Calculated properties

CrIr5 intermetallic (Cmmm), (010) facet, 22.7 Å film; DFT-PBEsol; DOS near E_F (about ±0.2 eV) 0.903 states/eV per atom; spin polarisation in the vicinity of the Fermi level 17.13 %; largest on-site spin moment 1.115 μ_B
Sn6GeSi3 (R3m); DFT-r2SCAN (remark: doubtful); DOS near E_F (about ±0.4 eV) 0.116 states/eV per atom
Nb2VIr5 (Amm2); optB88-vdW (remark: doubtful: it includes the strain energy of another functional's geometry); E_f -0.54 eV atom⁻¹
Cs2MoOBr5 (I4mm); PBEsol+DMFT; largest long-lived d-shell local moment in the paramagnetic state 0.942 μ_B; highest instantaneous on-site magnetic moment of the d electrons 1.766 μ_B
Ni3CuAl4 intermetallic (Pmmm), Cu-site Co, 1 in 4; DFT-r2SCAN; length of lattice vector a 2.869 angstrom; b 4.075 angstrom; unit-cell edge length c 8.148 angstrom; average distance from the dopant site to its 14 nearest neighbors 2.642 angstrom; relative change in volume per atom -0.764 %
In2TeSe (P63mc); GW (G₀W₀@r²SCAN); calculated direct band gap 1.092 eV
lithium bismuth antimonide Li9BiSb2 (Immm), (001) facet, 6.9 Å film; DFT (LDA); IP 4.18 eV
BaIr2Sn2 (Cmme), Pt substituting for Ir (4-fold site), 1 in 12; DFT-PBEsol; energy of substitution -0.69 eV
GaAl3P3Sb (Cm); GFN1-xTB (tight binding); volume 22.5 A^3/atom
cadmium mercury zinc telluride Cd3Hg2ZnTe6 (Pm), neutral missing Hg atom (site 2 of 2), 24-atom cell, from the pure elements; SCAN+rVV10 (remark: doubtful: it includes the strain energy of another functional's geometry); defect formation energy 1.90 eV
BaCu2Al3 intermetallic (Cmcm), Cu-site Ni, 1 in 8; AM05; DOS near E_F (about ±0.4 eV) 0.321 states/eV per atom
Mg2HfZn3 intermetallic (P4/mmm); DFT-PBEsol (remark: without LO-TO splitting); highest-frequency Γ mode without LO–TO splitting 238 1/cm
TbAl2 (terbium dialuminide) (Fd-3m); DFT (LDA); DOS near E_F (about ±0.4 eV) 2.994 states/eV per atom; spin polarisation in the vicinity of the Fermi level -82.62 %; largest on-site spin moment 5.926 μ_B
barium magnesium iron hydride BaMg2FeH8 (P-3m1), Mg-site Cu, 1 in 6; DFT-HSE06; calculated widest DOS gap near the Fermi level E_F 1.664 eV; calculated highest occupied to lowest unoccupied eigenvalue gap 1.231 eV; M_tot per cell 1 μ_B; largest on-site spin moment 0.424 μ_B
Rh2ZnIn2 intermetallic (P4/mbm), (100) facet, 13.0 Å film; DFT-r2SCAN; E_surf 1.76 J/m^2
gallium indium nitride GaIn2N3 (Imm2); DFT-PBEsol (remark: doubtful: it relaxed to a cell whose proportions differ from the given one's by over 8%); volume 14.0 A^3/atom
LaRuSn intermetallic (C2/m); r²SCAN+SOC; DOS near E_F (about ±0.4 eV) 0.462 states/eV per atom
yttrium zirconium oxide Y4Zr3O12 (P-1); DFT-r2SCAN; directionally averaged hole effective mass (harmonic mean) 1.972 mₑ
Pd3In intermetallic (Pm-3m), In-site Co, 1 in 8; MACE-MPA-0 (machine-learned potential); energy of substitution 2.07 eV
potassium rhodium fluoride KRhF6 (R-3m), (11-20) facet, 3.8 Å film; DFT-PBEsol; E_surf 0.08 J/m^2
calcium zinc gallium silicide Ca2Zn4Ga3Si (P-4m2), Zn-site Al (site 3 of 3), 1 in 12; DFT-r2SCAN; energy of substitution 0.11 eV
magnesium beryllium zinc telluride MgBeZn2Te4 (P3m1), (11-20) facet, 10.6 Å film; HISS; IP 6.09 eV
BiNbO4 (P-1), Be substituting for Bi (6-fold site), 1 in 4; DD-r²SCANH (remark: doubtful); calculated widest DOS gap near the Fermi level E_F 2.433 eV; M_tot per cell 1 μ_B; largest on-site spin moment 0.230 μ_B [observed: undoped BiNbO4 (P-1): band gap = 3.36 eV (powder, diffuse reflectance)]
Ni5Si2 (Cccm), neutral Si vacancy, 28-atom cell; DFT-r2SCAN; average displacement of first-nearest-neighbor atoms away from the defect site -0.026 angstrom; largest host-atom relaxation distance 0.083 angstrom